Formula; Space group; Case; Functional; Remark; top zone-centre optical mode [cm-1]; experiment
Rb2S; P63/mmc; on the lattice of K2S; PBEsol; without LO-TO splitting; 226; -
CaF2-type NiSi₂; -; -1.2% biaxial strain parallel to (001); MACE-MPA-0 (machine-learned potential); without LO-TO splitting; 282; -
SnGaCaH; P3m1; -; PBE; without LO-TO splitting; 1229; -
CuAu-I ordered In₀.₅Ga₀.₅As; P4̄m2; -; PBE; without LO-TO splitting; 224; -
GeSe; -; two-dimensional crystal, under an in-plane biaxial strain of +3%; PBEsol; without LO-TO splitting; 246; -
In2O3; P-4m2; -; PBEsol; without LO-TO splitting; 598; In2O3 (Ia-3): highest zone-centre phonon 636 cm⁻¹ (at 10 K, by Raman spectroscopy, on a single crystal)
WSe₂; -; two-dimensional crystal, under an in-plane biaxial strain of +2%; SevenNet-l3i5 (machine-learned potential); without LO-TO splitting; 287; -
dhcp Al; -; +3% biaxial strain parallel to (0001); revPBE; without LO-TO splitting; 330; -
ordered Cd₀.₅Mg₀.₅Cl₂; C2/m; -; PBE+D3(BJ); without LO-TO splitting; 295; -
GaTlPAs; Pmm2; -; PBEsol; without LO-TO splitting; 311; -
Sn₂Cu₃Fe₃; P6̄m2; -; MACE-MPA-0 (machine-learned potential); without LO-TO splitting; 210; -
Zn₂Cu₃Ca; Cmmm; -; PET-MAD-S 1.6 (machine-learned potential); without LO-TO splitting; 241; -